sarcopside-type Co3(PO4)2 in P21/c
functional: r2SCAN+U
shear modulus: 48.4 GPa
E-modulus: 126 GPa
Poisson ratio: 0.30
volumetric mass density: 4.18 g/cm3
K: 99.8 GPa
universal elastic anisotropy index: 0.55
experiment: density 3.8 g/cm³ (monoclinic), bulk modulus 75 GPa (farringtonite-type monoclinic, 300 K, high-pressure powder XRD)

RbLiThTe3 in Cmcm, orthorhombic
functional: r2SCAN+rVV10
shear modulus: 14.1 GPa
E-modulus: 35.3 GPa
Poisson ratio: 0.25
volumetric mass density: 5.54 g/cm3
K: 21.7 GPa
universal elastic anisotropy index: 1.6

ZrIr2In7 in I4/mmm, tetragonal
functional: DFT-r2SCAN
shear modulus: 44.4 GPa
E-modulus: 117 GPa
Poisson ratio: 0.31
volumetric mass density: 9.78 g/cm3
K: 103 GPa
universal elastic anisotropy index: 0.06

Sc3Hf4TiN8 in R-3m, rhombohedral
functional: DFT-r2SCAN
shear modulus: 187 GPa
E-modulus: 448 GPa
Poisson ratio: 0.20
volumetric mass density: 9.31 g/cm3
K: 249 GPa
universal elastic anisotropy index: 0.02

TiNbP in Pnma, orthorhombic
functional: DFT-r2SCAN
shear modulus: 119 GPa
E-modulus: 296 GPa
Poisson ratio: 0.24
volumetric mass density: 6.34 g/cm3
K: 192 GPa
universal elastic anisotropy index: 0.23

Sc2NbZn in P4/mmm, tetragonal
functional: DFT-r2SCAN
shear modulus: 46.0 GPa
E-modulus: 118 GPa
Poisson ratio: 0.28
volumetric mass density: 5.28 g/cm3
K: 90.9 GPa
universal elastic anisotropy index: 0.93

Mg3Ag4Ga4 in C2/m
functional: DFT-r2SCAN
shear modulus: 25.4 GPa
E-modulus: 68.5 GPa
Poisson ratio: 0.35
volumetric mass density: 6.65 g/cm3
K: 72.4 GPa
universal elastic anisotropy index: 1.6

ScZr4TiSi4 in P4/m
functional: DFT-r2SCAN
shear modulus: 94.2 GPa
E-modulus: 228 GPa
Poisson ratio: 0.21
volumetric mass density: 5.18 g/cm3
K: 131 GPa
universal elastic anisotropy index: 0.23

BaPd3O4 in Pm-3n, cubic
functional: DFT-r2SCAN
shear modulus: 71.6 GPa
E-modulus: 187 GPa
Poisson ratio: 0.30
volumetric mass density: 8.11 g/cm3
K: 159 GPa
universal elastic anisotropy index: 0.08

ordered Sr0.5Ca0.5CO3 in C2/c, monoclinic
functional: DFT-r2SCAN
shear modulus: 28.8 GPa
E-modulus: 76.3 GPa
Poisson ratio: 0.32
volumetric mass density: 3.29 g/cm3
K: 71.5 GPa
universal elastic anisotropy index: 1.7

zirconium diselenide in P2_1/m, monoclinic
functional: DFT-r2SCAN
shear modulus: 31.8 GPa
E-modulus: 82.2 GPa
Poisson ratio: 0.29
volumetric mass density: 5.84 g/cm3
K: 65.0 GPa
universal elastic anisotropy index: 0.95
experiment: ZrSe2 (hexagonal, P-3m1): density 5.48 g/cm³

Ca2Ir2In3Ge in Cm
functional: DFT-r2SCAN
shear modulus: 34.0 GPa
E-modulus: 89.0 GPa
Poisson ratio: 0.31
volumetric mass density: 8.55 g/cm3
K: 74.2 GPa
universal elastic anisotropy index: 1.1

MnRh4Ge2 in R-3m
functional: DFT-r2SCAN
shear modulus: 81.1 GPa
E-modulus: 214 GPa
Poisson ratio: 0.32
volumetric mass density: 10 g/cm3
K: 199 GPa
universal elastic anisotropy index: 0.05

LaCu2Al5 in Immm, orthorhombic
functional: DFT-r2SCAN
shear modulus: 66.9 GPa
E-modulus: 163 GPa
Poisson ratio: 0.22
volumetric mass density: 4.75 g/cm3
K: 95.2 GPa
universal elastic anisotropy index: 0.07

Y5Sb4Te in I4/m, tetragonal
functional: r2SCAN+rVV10
shear modulus: 42.0 GPa
E-modulus: 104 GPa
Poisson ratio: 0.24
volumetric mass density: 5.98 g/cm3
K: 66.7 GPa
universal elastic anisotropy index: 1.1

Ni7UO2(BO4)2(BO3)2 in Pnnm, orthorhombic
functional: r2SCAN+U
shear modulus: 85.8 GPa
E-modulus: 222 GPa
Poisson ratio: 0.29
volumetric mass density: 5.89 g/cm3
K: 178 GPa
universal elastic anisotropy index: 0.10

Ba3AlSn3 in C2/m
functional: DFT-r2SCAN
shear modulus: 19.4 GPa
E-modulus: 48.1 GPa
Poisson ratio: 0.24
volumetric mass density: 5.24 g/cm3
K: 30.3 GPa
universal elastic anisotropy index: 0.48

ScNiZn11 in C2/m, monoclinic
functional: DFT-r2SCAN
shear modulus: 50.3 GPa
E-modulus: 130 GPa
Poisson ratio: 0.29
volumetric mass density: 7.35 g/cm3
K: 104 GPa
universal elastic anisotropy index: 0.35

Y2CoRhO6 in P21/c
functional: r2SCAN+U
shear modulus: 93.3 GPa
E-modulus: 245 GPa
Poisson ratio: 0.31
volumetric mass density: 6.67 g/cm3
K: 214 GPa
universal elastic anisotropy index: 0.59

TiTa2NbB4 in Pmm2
functional: DFT-r2SCAN
shear modulus: 218 GPa
E-modulus: 516 GPa
Poisson ratio: 0.19
volumetric mass density: 10.2 g/cm3
K: 273 GPa
universal elastic anisotropy index: 0.09

La3YFe4O12 in Pm, monoclinic
functional: r2SCAN+U
shear modulus: 84.1 GPa
E-modulus: 218 GPa
Poisson ratio: 0.30
volumetric mass density: 6.36 g/cm3
K: 179 GPa
universal elastic anisotropy index: 0.10

La2GeSi2 in Cmcm, orthorhombic
functional: DFT-r2SCAN
shear modulus: 39.5 GPa
E-modulus: 100 GPa
Poisson ratio: 0.27
volumetric mass density: 5.65 g/cm3
K: 72.5 GPa
universal elastic anisotropy index: 0.50

V2CrGa in Ama2, orthorhombic
functional: DFT-r2SCAN
shear modulus: 84.2 GPa
E-modulus: 203 GPa
Poisson ratio: 0.21
volumetric mass density: 6.67 g/cm3
K: 116 GPa
universal elastic anisotropy index: 0.07

tetragonal Mn2B in I4/mcm
functional: DFT-r2SCAN
shear modulus: 175 GPa
E-modulus: 413 GPa
Poisson ratio: 0.18
volumetric mass density: 7.30 g/cm3
K: 216 GPa
universal elastic anisotropy index: 0.15
experiment: density 7.2 g/cm³ (tetragonal, 298 K)